Simulation summary

[BLYP] In3P2Sb (Imm2): volume = 31.8 Å³/atom
[DFT-PBE] CuAl2-type CrSb2 (I4/mcm), no spin: DOS within ~0.4 eV of EF = 1.164 states/eV per atom
[DFT-PBEsol] TiSiC2 (P3m1), P3m1 order with 38% unlike pairs (remark: doubtful: it includes the strain energy of another functional's geometry): ΔE relative to the P63mc configuration = -32.98 meV/atom
[DFT-PBE] CoSb2Ti5 (#140), under biaxial strain of +1.5% in the (100) plane: volume = 17.7 Å³/atom
[DFT-PBE] HfO6Pb2Sn (#107): orientationally averaged effective hole mass (harmonic average) = 0.686 m0
[Tersoff (force field)] GeSi (#6), under biaxial strain of +2% in the (001) plane: volume = 21.9 Å³/atom
[DFT-PBE] gray tin (tin): density = 5.347 g/cm³, nearest-neighbor distance averaged over all atoms = 2.882 angstrom, unit-cell parameter a = 6.656 angstrom, average distance from the Sn site to its 4 nearest neighbors = 2.882 angstrom; vs lab value: density 5.75 g/cm³ (grey tin, 293 K), a = 6.48 Å (α)
[DFT-PBE] STO (#160), under biaxial strain of +1.5% in the (11-20) plane: average in-plane normal stress (+ tensile, − compressive) = 3.670 GPa
[PBE0] MoSSe (P-3m1), +1.5% uniaxial strain along [0001]: calculated bandgap energy = 1.87 eV; vs lab value: MoSSe (Janus 1H monolayer, P3m1): optical gap 1.75 eV (monolayer, 77 K, photoluminescence)
[PBE+D3(BJ)] MoSe6Te2W3 (#25), +2% axial strain in the [001] direction: d_max from W to its first coordination shell = 2.727 angstrom, mean lateral strain ε_lat = -0.354 %
[revPBE+D3(BJ)] hcp lanthanum: volume = 36.5 Å³/atom; vs lab value: La (Fm-3m): volume 37.13 Å³/atom (diffraction)
[DFT-PBE] CoFe (#65), -1% axial strain in the [001] direction: total magnetic moment per atom = 2.13 μB per atom; vs lab value: unstrained CoFe (ordered CsCl type, Pm-3m): saturation moment per atom 2.5 μB (298 K, atomically ordered, approximate value)
[DFT-r2SCAN] O6Pb2RuTi (#87), +1.6% axial strain in the [001] direction: calculated bandgap energy = 0.00 eV
[DFT (LDA)] corundum-type indium(III) oxide (remark: doubtful: it includes the strain energy of another functional's geometry): ΔE (vs. Ia-3 phase) = 25.92 meV/atom
[PBEsol+D3] SnGeSi2O8 (Immm): orientationally averaged effective hole mass (harmonic average) = 1.325 m0
[DFT-PBE] PtPdS4 (P2/m) (remark: doubtful: it includes the strain energy of another functional's geometry): formation enthalpy = -0.26 eV atom⁻¹